[GGA-PBEsol] TaW₂MoSi₈ (tantalum tungsten molybdenum silicide) (space group Pmmm): elastic Debye temperature θD = 616.1 K
[GGA-PBEsol] Cu₂ZrS₃ (copper zirconium sulfide) (space group C2/m): elastic Debye temperature θD = 283.2 K
[GGA-PBEsol] Ba2Ca4HfO8 (space group I4/mmm): elastic Debye temperature θD = 403.2 K
[GGA-PBEsol] intermetallic Pt₂CuAl₅ (space group Pm): elastic Debye temperature θD = 329.1 K
[GGA-PBEsol] AgSbS3 (space group Cmcm): elastic Debye temperature θD = 223.1 K
[GGA-PBEsol] YScIn₂N₄ (yttrium scandium indium nitride) (space group R3m): elastic Debye temperature θD = 559.9 K
[GGA-PBEsol] Sc₃InAl₂N₆ (scandium indium aluminum nitride) (space group P3̄m1): elastic Debye temperature θD = 770.0 K
[HSE] LaPdGa₂Si (lanthanum palladium gallium silicide) (space group Imm2): elastic Debye temperature θD = 330.1 K
[GGA-PBEsol] B₃As₂Sb (space group P3m1): elastic Debye temperature θD = 582.1 K
[SOGGA] Mg₄Hg₂S₃Se₃ (space group P3m1): elastic Debye temperature θD = 207.9 K
[GGA-PBEsol] Al₂ZnNiIr₂Ta₃ (space group Amm2): elastic Debye temperature θD = 373.4 K
[GGA-PBEsol] Mg₃CdZn₂O₆ (magnesium cadmium zinc oxide) (space group P3m1): elastic Debye temperature θD = 399.9 K
[GGA-PBEsol] ordered ZnS₀.₈Se₀.₂ (space group I4̄): elastic Debye temperature θD = 336.3 K
[GGA-PBEsol] strontium disilicide (space group P3̄m1): elastic Debye temperature θD = 379.5 K [observed: SrSi2 (P4332): Debye temperature = 380 K (polycrystal, from elastic constants, quoted from Hashimoto et al.)]
[PET-MAD-S 1.6 (machine-learned potential)] Au4Ag2ZnCd (space group I4/mmm): elastic Debye temperature θD = 152.7 K
[PET-OMat-S (machine-learned potential)] ordered Ga₀.₄Al₀.₆N (space group Imm2): elastic Debye temperature θD = 767.7 K